Na4SI2 (I4/mmm); HSEsol; mean atomic volume 31.6 Å3/atom
B6MgY (Cmmm, orthorhombic); r2SCAN meta-GGA; bulk modulus B0 147 GPa
Ca2CuSb3Zn2 (P63/mmc, hexagonal), treated as non-magnetic; HSE06 hybrid DFT; calculated direct gap Eg^dir 0.23 eV; D_calc 5.32 g/cc
CuFe2NaS4 (P21/m, monoclinic); r2SCAN meta-GGA; magnetic moment 0.00 μB per atom
BLaNi4 (P6/mmm, hexagonal), element: H; r2SCAN meta-GGA; average binding energy Eb of H in the voids of the host lattice 0.37 eV/atom; relative volume change on filling with hydrogen 7.0 %; moles of H atoms taken up per mole of host formula units 1.5; energy above the convex hull of competing phases when fully loaded with hydrogen 38 meV atom⁻¹; abs(ΔV) per H atom added 3.6 Å^3
Ga2ZrBr6 (P-3); r²SCAN+rVV10; D_calc 4.21 g/cc; cohesive energy 3.44 eV/atom
H10Na2Ta4W5 (I4/mmm, tetragonal); r2SCAN meta-GGA; D_calc 12.03 g/cc; cohesive energy 4.76 eV/atom; DOS(EF) 0.222 per eV per atom
full-Heusler Ga2IrLi; r2SCAN meta-GGA; mean atomic volume 13.7 Å3/atom; vs expt.: volume 13.53 Å³/atom (diffraction)
LuCu2O4 (I41/a); r2SCAN meta-GGA; D_calc 8.26 g/cc; energy above the convex hull of competing phases -66 meV atom⁻¹; cohesive energy 5.24 eV/atom
Fe2LiNi3O8 (R-3m, rhombohedral); r²SCAN+U; ΔHf -1.37 eV/atom
Mn4Sb5Sr (P-6m2, hexagonal); r2SCAN meta-GGA; D_calc 6.22 g/cc; energy above the convex hull of competing phases 70 meV atom⁻¹; cohesive energy 3.12 eV/atom; DOS(EF) 0.32 per eV per atom
CuCr2O4 (copper chromite) (P21/c, monoclinic); PBE+U; magnetic moment 0.71 μB per atom; vs expt.: CuCr2O4 (spinel): saturation moment per atom 0.0729 μB
VF2 (Pa-3); a test of r²SCAN+U+rVV10's magnetic order (no splitting calculated); average altermagnetic spin splitting (HSE06) 0.000 eV
Sc4Si3Y (P1, triclinic); GGA-PBE; magnetic moment 0.00 μB per atom
CClLaN2 (P21/m, monoclinic); r²SCAN+rVV10; D_calc 4.50 g/cc; cohesive energy 6.10 eV/atom
tetragonal BaO2 (I4/mmm); HSE06 hybrid DFT; magnetic moment 0.00 μB per atom
B28Cl2O41 (C2, monoclinic); r²SCAN+rVV10; mean atomic volume 10.0 Å3/atom
BrClCr (I41md, tetragonal); r²SCAN+U; maximum local moment m_max 3.47 μB; Js 0.00 T; FM stabilisation energy against the most favourable competing order -9 meV per magnetic atom
SrAl2O4 (strontium aluminate) (P21, monoclinic); r2SCAN meta-GGA; mean atomic volume 13.7 Å3/atom; vs expt.: volume 13.71 Å³/atom (diffraction)
AlSi2Sr (P-3m1, trigonal); r2SCAN meta-GGA; calculated bandgap energy 0.00 eV
CdKP (P63/mmc, hexagonal); r2SCAN meta-GGA; D_calc 3.64 g/cc; energy above the convex hull of competing phases -91 meV atom⁻¹; cohesive energy 2.25 eV/atom
O12Si5Ti (I222, orthorhombic); r2SCAN meta-GGA; D_calc 2.38 g/cc; cohesive energy 6.47 eV/atom
UCo (I213); GGA-PBE; mean atomic volume 15.7 Å3/atom; vs expt.: volume 16.05 Å³/atom (diffraction)
As7La6Li2 (R-3, rhombohedral); r2SCAN meta-GGA; ΔHf -1.52 eV/atom
HfRu5B (P2/m), no spin; r2SCAN meta-GGA; D_calc 12.28 g/cc; cohesive energy 6.56 eV/atom; DOS(EF) 0.523 per eV per atom
C4CuK3 (R-3m, rhombohedral); r2SCAN meta-GGA; ΔHf 0.20 eV/atom
O4ThZr (C2/c, monoclinic), compare: mixture; DFT-LDA; DFT-LDA atomic volume 13.02 Å3/atom; LDA formation energy -3.979 eV/atom
MnO2Rb (Cmcm, orthorhombic); r²SCAN+rVV10; modulus of elasticity in shear 17 GPa; Young's modulus E 45 GPa
Sc5Rh3S12 (P-1); HSE06 hybrid DFT; calculated bandgap energy 1.78 eV
AuLaSn (Pnma, orthorhombic); r2SCAN meta-GGA; modulus of elasticity in shear 34 GPa; Young's modulus E 86 GPa
AuBrO (P3m1, trigonal); r²SCAN+rVV10; ΔHf -0.04 eV/atom
B2O5Si (C2, monoclinic); GGA-PBE; ΔHf -2.51 eV/atom